Computed values

We ran r²SCAN on the indium gallium iridium oxide InGaIrO<sub>6</sub> (P-31c) and found that its shear modulus is 76.3 GPa, its Young's modulus is 200 GPa, its Poisson ratio is 0.31, its density is 7.72 g/cm³, its hydrostatic bulk modulus is 170 GPa and its universal anisotropy index is 0.23.
We ran r2SCAN+rVV10 on Tl4SnS4 (P21/c) and found that its hole mass (at 27° from [101]) is 1.4 m_e, its hole mass (along b) is 1.5 m_e and its hole mass (at 7° from [10−1]) is 1.8 m_e.
We ran r2SCAN+rVV10 on CeNa2Pb3Se6 (#12) and found that its mean Bader charge (Na) is 0.85 e, its mean Bader charge (Pb) is 0.97 e, its mean Bader charge (Ce) is 1.83 e and its mean Bader charge (Se) is -1.07 e.
We ran r²SCAN on the calcium palladium zinc antimonide Ca<sub>2</sub>Pd<sub>4</sub>ZnSb<sub>3</sub> (P-4m2) and found that its states at the Fermi level per eV per atom of its element (Ca 3d) is 0.33, its states at the Fermi level per eV per atom of its element (Pd 4d) is 0.28, its states at the Fermi level per eV per atom of its element (Zn 3d) is 0.005, its states at the Fermi level per eV per atom of its element (Sb 5s) is 0.038 and its states at the Fermi level per eV per atom of its element (Sb 5p) is 0.51.
We ran r2SCAN+rVV10 on Tl<sub>3</sub>SbS<sub>3</sub> (R3m) and found that its mean electron effective mass is 0.51 m_e. In experiments on Tl3SbS3 (R3m), the electron mass is 0.12 m_e (10 K, from exciton line shapes in wavelength-modulated reflection).
We ran r²SCAN on HfGaAl6 (Cmmm) and found that its bulk modulus is 94 GPa.
We ran r²SCAN on intermetallic Mg<sub>5</sub>Au<sub>2</sub>In<sub>4</sub> (Pbam) and found that its resistivity times mean free path along worst axis is 16.4 ×10⁻¹⁶ Ω m².
We ran r²SCAN on CaPd2In2 (P21/m) and found that its formation energy is -0.67 eV/atom.
We ran r²SCAN on intermetallic Mg<sub>3</sub>Pt (P6<sub>3</sub>cm) and found that its shear modulus is 28.1 GPa, its Young's modulus is 75.0 GPa, its Poisson ratio is 0.33, its density is 5.92 g/cm³, its hydrostatic bulk modulus is 75.7 GPa and its universal anisotropy index is 0.19.
When Cu(VO)2(PO4)2 (P21/c) is calculated with r2SCAN+U, the mean Bader charge (Cu) is 1.32 e, the mean Bader charge (V) is 2.23 e, the mean Bader charge (P) is 3.90 e and the mean Bader charge (O) is -1.36 e.
When MnIn(BO<sub>3</sub>)<sub>2</sub> (P-1) is calculated with r2SCAN+U, the hole mass (at 6° from b) is 4.2 m_e, the hole mass (at 10° from the normal to the bc plane) is 9.4 m_e and the hole mass (at 11° from c) is 15 m_e.
We ran r²SCAN on Ti<sub>6</sub>CSb<sub>2</sub> (I4/mmm) and found that its field gradient Vzz (C) is 0.16 ×10²¹ V/m², its field gradient's asymmetry (C) is 0.90, its field gradient Vzz (Sb) is -3.46 ×10²¹ V/m², its field gradient's asymmetry (Sb) is 0.54, its quadrupole coupling size (Sb) is 45.4 MHz and its highest NQR line (Sb) is 13.0 MHz.
We ran r²SCAN on intermetallic Nb<sub>2</sub>NiPd (P4/mmm) and found that its interband ε2 (0.5 eV) is 52, its interband ε2 (0.75 eV) is 49, its interband ε2 (1 eV) is 49, its interband ε2 (1.25 eV) is 46, its interband ε2 (1.5 eV) is 40 and its interband ε2 (2 eV) is 20.
When AgGeTe<sub>4</sub> (P2<sub>1</sub>/m) is calculated with r2SCAN+rVV10, the nearest neighbours (Ge–Te) is 2.72 Å and the nearest neighbours (Ag–Te) is 2.77 Å.
When B4MgMo (#191) is calculated with r²SCAN, the reflectance (450 nm) is 45 %, the reflectance (550 nm) is 46 %, the reflectance (633 nm) is 51 % and the reflectance (650 nm) is 54 %.
When Hf2PdAl2 (P4/mbm) is calculated with r²SCAN, the quadrupole coupling size (Pd) is 80.9 MHz, the highest NQR line (Pd) is 24.3 MHz, the field gradient Vzz (Al) is -1.08 ×10²¹ V/m², the field gradient's asymmetry (Al) is 0.68, the quadrupole coupling size (Al) is 3.82 MHz and the highest NQR line (Al) is 1.06 MHz.
When Sr3AgZn3 (C2/m) is calculated with r²SCAN, the electrons per atom (filled shells, Ag 4d) is 9.9, the band centre from the Fermi level (filled shells, Ag 4d) is -5.05 eV, the electrons per atom (filled shells, Zn 3d) is 10 and the band centre from the Fermi level (filled shells, Zn 3d) is -7.38 eV.
We ran r2SCAN+rVV10 on the cadmium thorium iodide CdThI<sub>6</sub> (P-31m) and found that its formation energy is -1.10 eV/atom.
When intermetallic Ho<sub>5</sub>NiPb<sub>3</sub> (P6<sub>3</sub>/mcm) is calculated with r²SCAN (remark: metallic, and in good metals electrons carry most of the heat), the bulk over shear modulus is 1.76, the longitudinal sound speed is 3.30 km/s, the transverse sound speed is 1.88 km/s, the mean sound speed is 2.09 km/s, the Debye temperature is 209 K and the minimum lattice thermal conductivity is 0.44 W/(m K).
We ran r²SCAN on ScFeGa3 (Pm-3m) and found that its states at the Fermi level per eV per atom of its element (Sc 3d) is 0.35, its states at the Fermi level per eV per atom of its element (Fe 3d) is 0.98, its states at the Fermi level per eV per atom of its element (Ga 4s) is 0.034 and its states at the Fermi level per eV per atom of its element (Ga 4p) is 0.16.
When the lanthanum ruthenium germanide La<sub>5</sub>RuGe<sub>2</sub> (Pbam) is calculated with r²SCAN, the elastic constant (C44) is 34.0 GPa, the elastic constant (C55) is 20.5 GPa and the elastic constant (C66) is 25.8 GPa.
When the niobium telluride Nb<sub>3</sub>Te<sub>2</sub> (P2<sub>1</sub>/m) is calculated with r²SCAN, the colour CIELAB (L*) is 76, the colour CIELAB (a*) is 0.00, the colour CIELAB (b*) is 2 and the colour CIELAB (C*) is 2.
We ran r2SCAN+rVV10 on the lanthanum thorium plutonium selenide La<sub>2</sub>ThPuSe<sub>4</sub> (P2/m) and found that its volume is 26.9 Å³/atom.
We ran r²SCAN on intermetallic Nb<sub>2</sub>CoIr<sub>9</sub> (P4/mmm) and found that its nearest neighbours (Co–Ir) is 2.70 Å, its nearest neighbours (Ir–Ir) is 2.70 Å and its nearest neighbours (Nb–Ir) is 2.72 Å.
We ran r²SCAN on the calcium iridium germanide Ca<sub>3</sub>Ir<sub>3</sub>Ge<sub>8</sub> (C2/m) and found that its volume is 18.4 Å³/atom.
We ran r²SCAN on SrAgZnSn2 (I-4m2) and found that its mean interband ε2 from 800 to 2500 nm is 16.
When the titanium indium carbide Ti<sub>2</sub>InC (R-3m) is calculated with r²SCAN, the nearest neighbours (Ti–C) is 2.12 Å and the nearest neighbours (Ti–In) is 3.03 Å.
When PbSe2 (C2/m) is calculated with r2SCAN+rVV10 shifted to the HSE06 gap, the theoretical onset above band gap is 0.10 eV, the onset of direct absorption at 10 per μm is 2.00 eV, the direct absorption at 589 nm is 11 per μm and the efficiency of an ideal solar cell 0.5 μm thick by direct absorption is 29.2 %.
We ran r²SCAN on the scandium phosphide Sc<sub>6</sub>P<sub>5</sub> (C2/m) and found that its absorption of a small sphere in water (400 to 700 nm) is 13 μm²/μm³ and its absorption of a small sphere in water (700 to 1350 nm) is 6.2 μm²/μm³.
We ran HSE on Ga3AsS3 (Cm) and found that its theoretical least direct gap is 1.91 eV and its theoretical band gap with spin-orbit coupling is 1.75 eV.
When intermetallic La<sub>2</sub>PdZn<sub>5</sub> (Cmcm) is calculated with r²SCAN, the states at the Fermi level is 0.58 per eV per atom.
When the chromium rhenium oxide CrRe<sub>2</sub>O<sub>8</sub> (C2/m) is calculated with HSE, the theoretical band gap is 1.07 eV.